First-principles data

| crystal | symmetry | case | functional | remark | result | measured |
|---|---|---|---|---|---|---|
| Zn$_2$SnSiAs$_4$ | I-4, no. 82 | point defect In$_{Zn}$ (site 1 of 2), substituted fraction x = 1/8 | HSE06 | doubtful: it includes the strain energy of another functional's geometry | substitution energy E$_{sub}$ 1.3 eV | - |
| CoTeMoO$_6$ | - | free-standing 2D crystal | TASK | - | largest local magnetic moment (spin contribution) 2.759 μ_B | - |
| Mg$_4$SiGeO$_8$ | P3m1, no. 156 | - | r2SCAN+D3(BJ) | - | formation energy -2.8 eV/atom | - |
| (100) Ti$_5$Si surface | Cmmm, no. 65 | slab thickness = 7.8 Å | r2SCAN+rVV10 | - | vacuum work function 4.0 eV | - |
| Ga$_4$Al$_3$P$_3$As$_4$ | R3m, no. 160 | point defect Va$_{As}$ (q = 0) (site 3 of 4), 42-atom supercell | HSE06 | doubtful: a hybrid seldom loses a moment, so this one has probably kept a false state from its start | theoretical largest spacing between adjacent energy levels near the Fermi level 0.940 eV; theoretical HOMO-LUMO energy gap ΔE$_{HL}$ 0.000 eV; M$_{tot}$ per cell 0.000 μ_B; largest local magnetic moment (spin contribution) 0.000 μ_B | - |
| CaAgSb | Pnma | - | PET-MAD-S 1.6 (machine-learned potential) | - | V/N 25 Å3/atom | volume = 24.75 Å³/atom (diffraction) |
| Mg5Zn | Pmmm | - | HSE06 | - | DOS near E$_F$ (about ±0.4 eV) 0.339 states/eV per atom | - |
| Y$_2$CuAs$_2$ | - | (11-20)-oriented film, about 8 Å thick, orientation given in the ordered crystal's axes, with lithium in place of the outermost copper | N12 | - | DOS near E$_F$ (about ±0.2 eV) 0.518 states/eV per atom | - |
| TaNiSi | Pnma | neutral Si-on-Ni antisite, 24-atom cell | HISS | - | DOS near E$_F$ (about ±0.4 eV) 0.279 states/eV per atom | - |
| BaCu$_2$Si | P6$_3$/mmc, no. 194 | - | r2SCAN | - | DOS near E$_F$ (about ±0.2 eV) 0.362 states/eV per atom | - |
| Hf$_3$S$_3$Se$_2$Te | - | free-standing 2D crystal | HSEsol | doubtful | conduction band minimum below the vacuum level 4.8 eV | - |
| TiTa$_3$Nb$_2$Ge$_3$ | R3, no. 146 | - | PBEsol | - | formation energy 0.0 eV/atom | - |